Ni3Au4 [Cm, no. 8], without spin polarization by GGA-PBEsol -> cell volume per atom 14 Å³ per atom
In2Ga3AlN6 [P3m1, no. 156], under biaxial strain of +1.6% in the (11-20) plane by GFN1-xTB (tight binding) -> cell volume per atom 15 Å³ per atom
wurtzite zinc(II) oxide [P63mc, no. 186], ε_[0001] = -0.5%, uniaxial by Tersoff (force field) -> cell volume per atom 12 Å³ per atom; vs expt.: unstrained ZnO (P63mc): volume = 11.80 Å³/atom (diffraction)
Hg2SeTe [R-3m] by GGA-PBE -> cell volume per atom 27 Å³ per atom